Computed values

DFT-PBEsol predicts that Rh3Co (Pm-3m) (+0.75% uniaxial strain along [110]) has a net magnetic moment μ of 0.7 μB/atom.
WC predicts that ZrTaV₂O₆ (R3) has a net magnetic moment μ of 0.5 μB/atom.
WC predicts that Fe-langasite Sr₃Fe₃Si₂SbO₁₄ (parallel spins) has a net magnetic moment μ of 0.7 μB/atom.
DFT-r2SCAN predicts that Fe₃Co₃Pd₂ (P4mm) has a net magnetic moment μ of 1.9 μB/atom.
PBEsol+SOC gives USb₂ (Pnma) a net magnetic moment μ of 0.6 μB/atom.
DFT (LDA) predicts that FePt₂Ni (P2/m) has a net magnetic moment μ of 1.1 μB/atom.
DFT (LDA) predicts that NbVI₆ (P3̄1m) has a net magnetic moment μ of 0.3 μB/atom.
DFT (LDA) gives Co₃GeSi (Cmcm) (AFM, alternating (100) planes) a net magnetic moment μ of 0.0 μB/atom.
MS0 predicts that UAsTe (P4/nmm) (+1.5% biaxial strain in the (001) plane) has a net magnetic moment μ of 0.8 μB/atom. In the lab, unstrained UAsTe (I4/mmm) shows a saturation moment per atom of 0.43 μB (magnetization).
DFT-r2SCAN gives Fe₃Tl₂B₂ (Cmmm) a net magnetic moment μ of 0.8 μB/atom.
DFT-PBEsol predicts that Cu₂As₂O₇ (C2/m) (uniaxial strain ε = +0.8% along [001]) has a net magnetic moment μ of 0.2 μB/atom.
MS-PBEl gives FePt₂Ga (P4/mmm) a net magnetic moment μ of 0.8 μB/atom.
DFT-PBEsol gives Sr₂IrInO₆ (C2/m) (-0.75% equibiaxial strain in (001)) a net magnetic moment μ of 0.2 μB/atom.
TASK gives MnGe₂O₅ (P1̄) (remark: not the ground state) a net magnetic moment μ of 0.6 μB/atom.
DFT-r2SCAN predicts that TiVCu (Cmmm) (in the HfTiCu lattice) (remark: doubtful) has a net magnetic moment μ of 0.4 μB/atom.
DFT-r2SCAN gives UAuAs₂ (P4/nmm) a net magnetic moment μ of 0.6 μB/atom.
DFT-HSE06 predicts that Cu₂CrBr₆ (R3) (in the Cu₂CrCl₆ lattice) has a net magnetic moment μ of 0.2 μB/atom.
DFT-PBEsol predicts that Mn₃Ir (I4/mmm) (+1.2% equibiaxial strain in (001)) has a net magnetic moment μ of 0.4 μB/atom.
DFT-PBEsol predicts that Au5Ni4 (C2/m) (spins alternating (010) planes) (remark: doubtful) has a net magnetic moment μ of 0.0 μB/atom.
DFT-PBEsol predicts that MnPd₄Ni (P1̄) has a net magnetic moment μ of 0.2 μB/atom.
mTASK predicts that FeCo₃Ni₃ (P6₃/m) (-3.6% equibiaxial strain in (0001)) has a net magnetic moment μ of 1.5 μB/atom.
AM05+U predicts that BaLaFeSnO₆ (Pc) (AFM, alternating (001) planes) has a net magnetic moment μ of 0.0 μB/atom.
DFT-r2SCAN predicts that Ce₂PdIn₈ (P4/mmm) (uniaxial strain ε = -1.5% along [100]) has a net magnetic moment μ of 0.2 μB/atom.
DFT-r2SCAN predicts that PdCo₆Sn₄ (P3m1) has a net magnetic moment μ of 0.7 μB/atom.